First-principles data

Crystal; Symmetry; System; Method; Remark; Result; expt.
rhombohedral Ga2AlB2P5; R3m, #160; -; PBEsol; -; "C13 51.58 GPa; C33 252.7 GPa; C44 56.15 GPa; Hill-averaged Poisson ratio 0.239; theoretical Vickers hardness (Hv, empirical model) 9.924 GPa; longitudinal wave speed cL in a polycrystal 7.482 km/s"; -
tetragonal Sr2SeTe; P4/mmm, #123; -; PET-OMat-S (machine-learned potential); -; "directionally averaged lattice thermal conductivity κL at 300 K 3.978 W/m·K; κL (⊥ c, 300 K) 4.189 W/m·K; κL,c(300 K) 3.555 W/m·K; κl,avg (300 K, no isotope scattering) 4.048 W/m·K"; -
orthorhombic K2LiBi; Cmcm, #63; -; HSE06; -; computed band gap 0.80 eV; -
hexagonal Sc4InAl; P-6m2, #187; -; LAK; -; computed band gap 0.00 eV; -
cubic ScPdCdZn; F-43m, #216; -; MACE-MPA-0 (machine-learned potential); -; "Hill-averaged shear modulus GH 13.39 GPa; E_Hill 38.13 GPa; C11 86.00 GPa; C12 81.52 GPa; C44 34.65 GPa; Hill-averaged Poisson ratio 0.423"; -
tetragonal TiAg3; I4/mmm, #139; -; BEEF-vdW; -; "N(E) within ~0.4 eV of EF 0.937 states/eV per atom; DOS spin polarization near EF 26.78 %; largest local spin magnetic moment μ_spin 0.713 Bohr magnetons"; -
triclinic In2AlPSb2; P1, #1; -; HSE06; -; average volume per atom 29.6 Å^3/atom; -
orthorhombic Rb2CdI3Cl; Immm, #71; -; SevenNet-l3i5 (machine-learned potential); without LO-TO splitting; top zone-centre optical mode 167 cm⁻¹; -
monoclinic Al5P3As2; Cm, #8; -; BEEF-vdW; -; harmonic mean of the directional hole effective masses 0.352 m0; -
monoclinic Li2YBiTe4; P2/m, #10; -; HSE06; -; computed band gap 1.78 eV; -
cubic TiRhCuSn; F-43m, #216; -; PBEsol; -; E_f -0.48 eV/atom; -
trigonal Y2S3; P-3m1, #164; -; LDA; -; average volume per atom 21.8 Å^3/atom; Y2S3 (P21/m): volume = 23.57 Å³/atom (293 K, diffraction)
tetragonal In5P3Sb2; I-4m2, #119; -; r2SCAN; -; "C33 80.84 GPa; C44 35.61 GPa; Hill-averaged Poisson ratio 0.286; theoretical Vickers hardness (Hv, empirical model) 4.262 GPa; longitudinal wave speed cL in a polycrystal 4.271 km/s; polycrystalline transverse sound velocity 2.338 km/s"; -
trigonal SrMoF6; P312, #149; biaxially strained by -0.8% in the (11-20) plane; mBJ; -; magnetic moment per atom 0.25 Bohr magnetons per atom; -
In2C3N6; C2/m; +1.5% uniaxial strain along [100]; HSE06; -; "lattice parameter a 13.69 Å; lattice constant b 3.619 Å; c-axis lattice parameter 5.203 Å; volumetric mass density 4.507 g/cc; average distance from each atom to its closest neighbor 1.381 Å; minimum first-shell coordination distance d_min of C 1.180 Å"; -
cubic CdSe; Fm-3m, #225; -; optB88-vdW; -; average volume per atom 23.6 Å^3/atom; CdSe (P63mc): volume = 28.05 Å³/atom (diffraction)
tetragonal Na3GaI4; I4/mmm, #139; -; PBEsol; -; "C33 40.34 GPa; C44 5.78 GPa; Hill-averaged Poisson ratio 0.283; longitudinal wave speed cL in a polycrystal 2.727 km/s; polycrystalline transverse sound velocity 1.501 km/s; Debye temperature from elastic constants 155.3 K"; -
trigonal HfNbSi2C4; P3m1, #156; (0001) plane strained biaxially by -2.25%, remaining dimensions unchanged; optB88-vdW; -; "N(E) within ~0.2 eV of EF 0.380 states/eV per atom; energy relative to the unstrained structure 17.02 meV atom⁻¹; mean in-plane stress (negative in compression) -9.901 GPa"; -
Cu2GaAlS3Se; P1; -; PBEsol; doubtful; "mean high-frequency relative permittivity 8.249; directionally averaged long-wavelength refractive index 2.872"; -
PtNiCuAl3; P4mm; -; r2SCAN; -; E_f -0.64 eV/atom; -
rhombohedral Nb4Cr; R-3m, #166; -; RPA@r2SCAN; -; E_f 0.05 eV/atom; -
trigonal B6P2AsSb3; P3m1, #156; -; HSE06; -; computed band gap 0.85 eV; -
Cs3Ag2Br; P4/mmm; -; SCAN0; -; computed band gap 1.31 eV; -
Au2AgZn; P4/mmm; at 12 GPa; HISS; -; computed band gap 0.00 eV; -
tetragonal AgZn3; I4/mmm, #139; -; N12; -; N(E) within ~0.2 eV of EF 0.307 states/eV per atom; -
orthorhombic ScAl2B2N5; Imm2, #44; -; SCAN; doubtful: it includes the strain energy of another functional's geometry; E_f -1.21 eV/atom; -
trigonal CsCdTlCl6; P312, #149; -; r2SCAN; without LO-TO splitting; top zone-centre optical mode 247 cm⁻¹; -
Sc4C2SbTe; P-6m2; -; WC; -; computed band gap 0.00 eV; -
orthorhombic CaLaSi2; Amm2, #38; -; PBEsol; -; "N(E) within ~0.2 eV of EF 0.636 states/eV per atom; Fermi velocity averaged over the Fermi surface 3.026 10⁵ m/s; Hill-averaged shear modulus GH 42.62 GPa; E_Hill 105.2 GPa; intraband plasma frequency ωp (isotropic average) 2.892 eV; ρ0λ averaged over transport directions 20.28 10⁻¹⁶ Ω m²"; -
rhombohedral Sr2PCl; R-3m, #166; -; PBEsol; -; ε(0) 13.7; -
3R-TaS2; R3m, #160; -3% strain applied along the [0001] axis; rVV10; -; average volume per atom 19.5 Å^3/atom; unstrained TaS2 (Fmm2): volume = 35.06 Å³/atom (diffraction)
monoclinic CdSnAsSb; Cm, #8; -; GAM; -; N(E) within ~0.4 eV of EF 0.136 states/eV per atom; -